Computed values

Within rVV10, ZnGeN2 (P-6m2) (keeping the ZnSiN2 lattice) is found to have a density of electronic states g(E) within roughly 0.2 eV on either side of the Fermi level of 0.364 states/eV per atom and a mean carrier speed at the Fermi energy of 3.566 10⁵ m/s. Within r2SCAN, AuAg3 (P63/mmc) (remark: doubtful: it includes the strain energy of another functional's geometry) is found to have a formation energy per atom of 0.0 eV/atom. When ScRh3B (Pm-3m) is measured, a = 4.08 Å (powder). Within PBE, cubic perovskite ScRh3B is found to have a theoretical density of 8.660 g/cc, a mean NN distance of 2.230 Å, a lattice constant a of 4.119 Å and an average distance from the Sc site to its 12 nearest neighbors of 2.913 Å. AlBN2 (P3m1) (-4.5% (0001) biaxial strain) was studied in GW (G0W0 from PBEsol), where its theoretical Eg equals 4.8 eV. PtNi6 (C2/m) (ferromagnetic) was studied in LDA, where its density of electronic states g(E) within roughly 0.4 eV on either side of the Fermi level equals 1.579 states/eV per atom, its spin polarization P close to the Fermi level equals -50.27 % and its maximum site-projected spin moment equals 0.619 μB. Within HSE06@PBE, CaAl2HfO6 (R32) is found to have a theoretical Eg of 5.8 eV. A sheet of PbMnCl2I2 (+4.8% biaxial strain in its plane) was studied in PBEsol+U, where its maximum site-projected spin moment equals 4.651 μB. GeSiO4 (I-4m2) (keeping the SnSiO4 lattice) was studied in PBEsol (remark: without LO-TO splitting), where its highest Γ-point phonon frequency equals 719 1/cm. Experiment gives Ni2Ga (P63/mmc) a = 3.99, c = 4.97 Å (B8). Within PBE, Ni2Ga (P63/mmc) is found to have a lattice constant a of 4.053 Å, a unit-cell parameter c of 5.036 Å, a theoretical density of 8.674 g/cc and a mean NN distance of 2.399 Å. Within PBEsol, HfWO5 (Pmma) is found to have a lattice constant a of 7.365 Å, a b-axis lattice constant of 3.822 Å, a unit-cell parameter c of 6.212 Å, a theoretical density of 8.402 g/cc, a mean NN distance of 1.915 Å and a minimum first-shell coordination distance d_min of Hf of 1.950 Å. Ni3SO6 (R3) (+0.75% (0001) biaxial strain) was studied in PBE (remark: not the ground state), where its net magnetic moment μ equals 0.6 μB/atom. Within WC, Pd6Ge2Si (P-62m) (+3.6% (0001) biaxial strain) is found to have a density of electronic states g(E) within roughly 0.2 eV on either side of the Fermi level of 0.267 states/eV per atom. Nb4AsP3 (C2) (biaxially strained by +2.4% in the (001) plane, cell otherwise fixed) was studied in PBEsol, where its density of electronic states g(E) within roughly 0.2 eV on either side of the Fermi level equals 0.142 states/eV per atom, its strain energy per atom equals 25.18 meV atom⁻¹ and its mean in-plane stress (negative in compression) equals 10.25 GPa. Within PBE, TaCo3 (R-3m) (+3% uniaxial deformation along [0001]) is found to have a mean transverse strain ε_trans of -0.653 %. Experimentally, LaS (Fm-3m) has a Debye temperature of 276 K (NaCl type, calorimetric, from specific heat at helium temperatures). Within r2SCAN, rock-salt LaS is found to have a second-order elastic constant C44 of 24.74 GPa, a νH of 0.282, a vL (polycrystal) of 5.015 km/s, a S-wave velocity of the polycrystalline material of 2.761 km/s and an elastic Debye temperature θD of 311.5 K. Ge3SiO8 (C2/m) (-1.6% uniaxial deformation along [100]) was studied in PBEsol+D3, where its theoretical Eg equals 1.9 eV. ScInO3 (R32) (at 6 GPa) was studied in PBEsol, where its relative volume change equals -3.139 %. In the lab, ZrO2 (P21/c) at ambient pressure shows a volume of 11.73 Å³/atom (298 K, diffraction). monoclinic ZrO2 (P21/c) (at 8 GPa) was studied in rigid-ion Morse (force field), where its atomic volume equals 11 Å³/atom. Measurements on HfO2 (P21/c) find a shear modulus of 109.2 GPa (powder, sonic resonance at room temperature). Measurements on HfO2 (monoclinic, P21/c) find a Young's modulus of 246 GPa (ceramic, 298 K). HfO2 (P63mc) was studied in PBE+D3(BJ), where its isotropic shear modulus μ (Hill approximation) equals 53.67 GPa, its Young's modulus E in the Hill approximation equals 130.4 GPa, its second-order elastic constant C11 equals 379.5 GPa, its second-order elastic constant C12 equals 94.39 GPa and its second-order elastic constant C13 equals 26.92 GPa. Experiment gives TaN (P6/mmm) a volume of 11.31 Å³/atom (diffraction). Within LDA, δ-TaN is found to have an atomic volume of 10 Å³/atom. Within PBEsol, CdCoF4 (Cmmm) (keeping the MgCoF4 lattice) (remark: doubtful: the gap is so narrow that the bands may be crossed or inverted) is found to have a theoretical Eg of 0.1 eV. Within PBE, KPd2O3 (R-3m) (+1% (0001) biaxial strain) is found to have a (0001) out-of-plane strain of -0.637 %. Within CHGNet 0.3.0 (machine-learned potential), Fe2PtNi (Pmm2) (-1% (010) biaxial strain) is found to have an atomic volume of 12 Å³/atom. Hf3ZrN4 (Imm2) was studied in r2SCAN, where its lattice constant a equals 3.147 Å, its b-axis lattice constant equals 10.86 Å, its unit-cell parameter c equals 5.452 Å, its theoretical density equals 12.17 g/cc, its mean NN distance equals 2.256 Å and its minimum first-shell coordination distance d_min of Hf equals 2.249 Å.